{"formula": "α-cristobalite SiO₂(100) surface", "sg": "P4₁2₁2", "case": "7.6 Å film", "xc": "BLYP", "calculated bandgap energy [eV]": 5.7, "experiment": "bulk SiO2 (quartz, P3121): band gap 9.0 eV (approximate)"}
{"formula": "ScInTa₂O₈", "sg": "P2", "xc": "r2SCAN", "remark": "doubtful", "direction-averaged hole mass mh (harmonic mean) [m₀]": 2.697}
{"formula": "ordered Ga₀.₆Al₀.₄As(100) surface", "sg": "Imm2", "case": "8.1 Å film", "xc": "LDA", "IP [eV]": 5.2}
{"formula": "SnO", "sg": "Pmn2₁", "xc": "r²SCAN+D3(BJ)", "remark": "doubtful: it includes the strain energy of another functional's geometry", "enthalpy of formation [eV atom⁻¹]": -1.3, "experiment": "SnO (tetragonal, P4/nmm): formation enthalpy -286 kJ/mol"}
{"formula": "Sb₂S₃", "sg": "R-3m", "case": "Se substituting for S (Se_S) (3-fold site), 1 in 21", "xc": "PBE+D3(BJ)", "substitution energy E_sub [eV]": 0.1}
{"formula": "AlCl₃", "sg": "C2/m", "xc": "r²SCAN+D4", "volume per atom [Å³/atom]": 22, "experiment": "volume 22.09 Å³/atom (diffraction)"}
{"formula": "hexagonal close-packed Al(10-10) surface", "case": "4.9 Å film", "xc": "revPBE+D3(BJ)", "surface energy per unit area [J m⁻²]": 1.4, "experiment": "Al (Fm-3m): mean surface energy 0.98 J/m²"}
{"formula": "L10 PdPt", "sg": "P4/mmm", "case": "(110) surface, 5.8 Å film", "xc": "EAM (force field)", "surface energy per unit area [J m⁻²]": 2.0}
{"formula": "ScGaO₃(100) surface", "sg": "C2/m", "case": "6.3 Å film", "xc": "LDA", "calculated direct band gap [eV]": 3.564}
{"formula": "HgInAlTe₄", "sg": "I-4", "case": "neutral Te-on-In antisite defect (Te_In), 35-atom cell, from the pure elements", "xc": "PBE+D3(BJ)", "E_f [eV]": 2.3}
{"formula": "AlIn3P2As2", "sg": "Fmm2", "xc": "PBE+D4", "remark": "doubtful: it includes the strain energy of another functional's geometry", "energy relative to the composition-weighted average of In₂PAs and Al₂PAs in their P-4m2 forms [meV atom⁻¹]": 2.250}
{"formula": "Sn2GeSiO8", "sg": "Imm2", "case": "Sb substituting for Sn (site 1 of 2), 1 in 8", "xc": "PBE+D3", "remark": "doubtful: it includes the strain energy of another functional's geometry", "substitution energy E_sub [eV]": 1.6}
{"formula": "ordered Sb₂S₁.₅Te₁.₅", "sg": "Cm", "case": "free-standing 2D crystal, 2 layers", "xc": "PBE+D3(BJ)", "cleaving energy [J m⁻²]": 0.4}
{"formula": "γ′-TiNi₃(111) surface", "case": "6.2 Å film", "xc": "MEAM (force field)", "surface energy per unit area [J m⁻²]": 2.1}
{"formula": "Si3Ge2Sn", "sg": "P3m1", "case": "neutral Si vacancy (next to 3 Si and 1 Sn), 24-atom cell, from the pure elements", "xc": "r2SCAN", "remark": "doubtful: it includes the strain energy of another functional's geometry", "E_f [eV]": 1.7}
{"formula": "In5P3As2", "sg": "Cm", "case": "neutral As vacancy (site 2 of 2), 30-atom cell", "xc": "PBE", "remark": "doubtful", "net spin magnetic moment per cell [μB]": 0.031, "largest local magnetic moment (spin contribution) [μB]": 0.003}
{"formula": "Ba₂BiTaO₆", "sg": "I4/m", "case": "neutral vacancy on the Ba sublattice (V_Ba), 30-atom cell", "xc": "PBE", "mean outward relaxation of the nearest neighbours around the defect [angstrom]": 0.138, "maximum host-atom displacement [angstrom]": 0.599}
{"formula": "alpha-GeTe(11-20) surface", "sg": "R3m", "case": "8.3 Å film", "xc": "PBE", "calculated direct band gap [eV]": 0.761}
{"formula": "MgZn₂O₃", "sg": "Cmc2₁", "xc": "HSE06", "calculated bandgap energy [eV]": 3.2, "experiment": "MgZn2O3 (alloy, P63mc): band gap 3.99 eV (film, optical transmission)"}
{"formula": "Bi2Te3-type In₂Te₃", "sg": "R-3m", "xc": "PET-OMAD-S (machine-learned potential)", "enthalpy of formation [eV atom⁻¹]": -0.3, "experiment": "In2Te3 (F-43m): formation enthalpy -192 kJ/mol"}
{"formula": "SnSi₂Ge₃", "sg": "P3m1", "case": "neutral vacancy on the Si sublattice (V_Si) (site 2 of 4), 48-atom cell, from the pure elements", "xc": "r2SCAN", "E_f [eV]": 2.6}
{"formula": "ordered MoS₀.₅Se₁.₅", "sg": "Pmn2₁", "case": "free-standing 2D crystal, 2 layers", "xc": "HSEsol", "calculated bandgap energy [eV]": 1.6}
{"formula": "GeSi₅", "sg": "P-3m1", "case": "Al substituting for Ge (Al_Ge), 1 in 8", "xc": "LDA", "remark": "doubtful: it includes the strain energy of another functional's geometry", "substitution energy E_sub [eV]": 0.8}
{"formula": "SrCdZnAs2", "sg": "P3m1", "case": "(11-20) surface, 4.3 Å film", "xc": "HSE06@PBE", "E_vac − E_CBM [eV]": 3.0}
{"formula": "BaCd₂SbBi", "sg": "P3m1", "xc": "PBE", "volume per atom [Å³/atom]": 35}
{"formula": "TmZn", "sg": "Pm-3m", "xc": "LDA", "volume per atom [Å³/atom]": 20, "experiment": "volume 21.70 Å³/atom (diffraction)"}
{"formula": "ordered CdSe₀.₇₅S₀.₂₅", "sg": "P-43m", "case": "P substituting for S (P_S), 1 in 4", "xc": "PET-MAD-S 1.6+D3(BJ) (machine-learned potential)", "substitution energy E_sub [eV]": 2.1}
{"formula": "WMoS₃Se", "sg": "Cm", "case": "Re substituting for Mo (Re_Mo) (next to 5 S and 1 Se), 1 in 4", "xc": "r²SCAN+D3(BJ)", "substitution energy E_sub [eV]": 1.9}
{"formula": "Be₂Zn₃CdTe₆", "sg": "P1", "xc": "PBE", "remark": "doubtful: it includes the strain energy of another functional's geometry", "enthalpy of formation [eV atom⁻¹]": -0.4}
{"formula": "Al₅In₃P₄As₄", "sg": "P1", "xc": "RPBE", "direction-averaged hole mass mh (harmonic mean) [m₀]": 0.257}
{"formula": "NbSi₂", "sg": "P3₁12", "xc": "PBE", "electronic DOS in a window of about ±0.4 eV centered on the Fermi energy [states/eV per atom]": 0.328}
{"formula": "CdCl₂", "sg": "R-3m", "xc": "HSE06@PBE", "calculated bandgap energy [eV]": 4.8, "experiment": "band gap 6.4 eV (single crystal, near-normal-incidence reflectance)"}